Calculated properties

orthorhombic NiGe (Pnma) by DFT (PBEsol) => volume 13.1 Å³/atom [experiment: volume 13.40 Å³/atom (diffraction)]
AgAu (P4/mmm) by r2SCAN meta-GGA => bulk modulus B 129 GPa